SevenNet-0+D3(BJ) (machine-learned potential) predicts that Si2GeO6 [C222] has a cell volume per atom of 14.7 Å^3/atom. DFT-PBEsol gives NaVO2 [C2/m] (+1% biaxial strain in the (001) plane) a longest O–X distance (X = first-shell neighbor) of 2.056 Å and a relative change in the (001) interplanar spacing of -0.589 %. DFT-PBEsol gives orthorhombic tridymite (silicon dioxide) [C2221] (biaxially strained by -0.75% in the (001) plane) a lattice constant a of 4.962 Å, a b-axis length of 8.815 Å, a c lattice constant of 8.314 Å, a crystallographic density Dx of 2.195 g/cm^3, a mean nearest-neighbour (NN) spacing of 1.615 Å and a shortest Si–X distance (X in the first shell) of 1.610 Å. Experiment gives SiO2 (C2221) a = 5.034, b = 8.755, c = 8.212 Å (diffraction, on the paper's own axes). Experiment gives unstrained SiO2 (α-tridymite, C2221) a density of 2.26 g/cm³. DFT-PBEsol gives Ni2ReSn [Fm-3m] a cell volume per atom of 13.6 Å^3/atom. DFT-PBE gives Li3PS4 (lithium orthothiophosphate) [I-42m] (P = 5 GPa) (remark: without LO-TO splitting) a highest optical phonon frequency at Γ of 544 cm⁻¹. DFT-PBEsol gives Sc3InAl2N6 [Cm] (biaxially strained by -0.75% in the (001) plane) a lowest Γ-point phonon frequency excluding acoustic modes (imaginary reported as negative) of 141.2 cm⁻¹. DFT (LDA) predicts that GeBi2Sb2Te7 [P3m1] has a cell volume per atom of 30.3 Å^3/atom. PBE+D3(BJ) predicts that WS2 (tungsten disulphide) [P63/mmc] (+2.4% (0001) biaxial strain, out-of-plane dimension fixed) has an energy difference ΔE with respect to the unstrained lattice of 17.86 meV per atom and a half-trace of the in-plane stress tensor (compression negative) of 6.685 GPa. PBE+D3(BJ) gives 3R-molybdenum diselenide (biaxially strained by +1.5% in the (0001) plane) a conduction-band effective mass of 0.63 m_e. In the lab, MoSe2 (1H monolayer, P63/mmc) shows an electron mass of 0.8 m_e (monolayer, temperature dependence of Shubnikov-de Haas oscillation amplitude). revPBE gives Pt3NiGe2Si2 [Pm] (uniaxial strain ∥ [001]: -1.2%) a DOS near EF (about ±0.4 eV) of 0.303 states/eV per atom, an energy difference ΔE with respect to the unstrained lattice of 0.757 meV per atom and an applied uniaxial stress (σ > 0 for tension) of -1.565 GPa. PBE+D3 gives GeSiO4 [Cmmm] an orientationally averaged electronic relative permittivity εr,∞ of 3.860. DFT-PBEsol predicts that anti-Ruddlesden-Popper Ca4Sb2O [I4/mmm] (+1.6% (001) biaxial strain, out-of-plane dimension fixed) has a calculated bandgap energy of 0.79 eV. HSE06@PBE predicts that BaAl2SnO6 [R32] has a calculated minimum direct band gap of 1.690 eV. PBE+U predicts that NaLiCoF4 [P4122] has a largest atomic spin magnetic moment of 2.790 μB. MACE-MPA-0+D3(BJ) (machine-learned potential) predicts that BaSrOSe [P4/mmm] has an enthalpy of formation of -2.21 eV atom⁻¹. PBE+U predicts that Na2Co3TaO8 [P1] has a net magnetic moment μ of 0.00 μ_B/atom.